First-principles data

Crystal	Symmetry	Case	Functional	Volume [Å³/atom]	experiment
Ba<sub>3</sub>Tb<sub>2</sub>O<sub>5</sub>Cl<sub>2</sub>	I4/mmm	+2.4% biaxial strain in the (110) plane	DFT-PBEsol	20.6	-
HfFeRhTl	F-43m	-	SCAN	15.9	-
Pb<sub>3</sub>Sn<sub>3</sub>S<sub>4</sub>Se<sub>2</sub>	C2/m	-	PET-MAD-S 1.6 (machine-learned potential)	26.7	-
rosiaite (lead metaantimonate)	-	at 5 GPa	DFT-PBEsol	13.9	PbSb2O6 (P-31m) at ambient pressure: volume = 14.54 Å³/atom (diffraction)